{"compound": "ottemannite Sn2S3", "space_group": "Pnma", "method": "LAK", "volume [Å³/atom]": 26, "experiment": "volume 23.28 Å³/atom (diffraction)"}
{"compound": "α-Na2B4O7", "space_group": "P-1", "method": "r²SCAN0", "volume [Å³/atom]": 11, "experiment": "volume 10.13 Å³/atom (diffraction)"}
{"compound": "Zn3P2S8", "space_group": "P-4n2", "method": "PBE+D3", "volume [Å³/atom]": 21, "experiment": "volume 21.31 Å³/atom (diffraction)"}
{"compound": "Gd5Si3", "space_group": "P63/mcm", "method": "HSE06+D3", "volume [Å³/atom]": 24, "experiment": "volume 25.19 Å³/atom (diffraction)"}
{"compound": "Pr3Ga3Ge2O10S3", "space_group": "P-62c", "method": "PBE", "volume [Å³/atom]": 16}
{"compound": "calomel (mercurous chloride)", "method": "PBE", "volume [Å³/atom]": 31, "experiment": "volume 27.35 Å³/atom (diffraction)"}
{"compound": "CsCl-type cesium auride", "space_group": "Pm3̄m, #221", "method": "r2SCAN", "volume [Å³/atom]": 39, "experiment": "volume 38.60 Å³/atom (293 K, diffraction)"}
{"compound": "chalcopyrite ZnSnAs2", "space_group": "I-42d", "method": "HSE06", "volume [Å³/atom]": 26, "experiment": "volume 25.04 Å³/atom (diffraction)"}
{"compound": "B2 RhSc", "space_group": "Pm3̄m, #221", "method": "rVV10", "volume [Å³/atom]": 17, "experiment": "volume 16.45 Å³/atom (diffraction)"}
{"compound": "CdHgSBr", "space_group": "Cmmm, #65", "method": "RPBE", "volume [Å³/atom]": 50}
{"compound": "B2 ScCu", "space_group": "Pm-3m", "method": "MACE-MPA-0 (a learned potential that was trained on PBE), at its own relaxed structure and not DFT's", "volume [Å³/atom]": 17, "experiment": "volume 17.26 Å³/atom (diffraction)"}
{"compound": "brownmillerite dicalcium ferrite", "method": "optB86b-vdW", "volume [Å³/atom]": 12, "experiment": "volume 12.46 Å³/atom (300 K, diffraction)"}